First-principles data

Q: What does DFT-r2SCAN give for rhombohedral bismuth aluminum fluoride (BiAlF6) [R-3]?
A: The volume is 13.8 Å³/atom.

Q: What does r2SCAN+U give for monoclinic calcium yttrium iron oxide (CaYFe2O6) [P2_1/m]?
A: The volume is 11.0 Å³/atom.

Q: What does r2SCAN+rVV10 give for Sr2C3 [C2/m]?
A: The volume is 17.1 Å³/atom.

Task: estimate the r2SCAN+U+rVV10 result for orthorhombic CoHPO3·H2O [Pnma].
Answer: volume 9.5 Å³/atom
Experiment gives CoPH3O4 (Pca21) a volume of 10.02 Å³/atom (diffraction).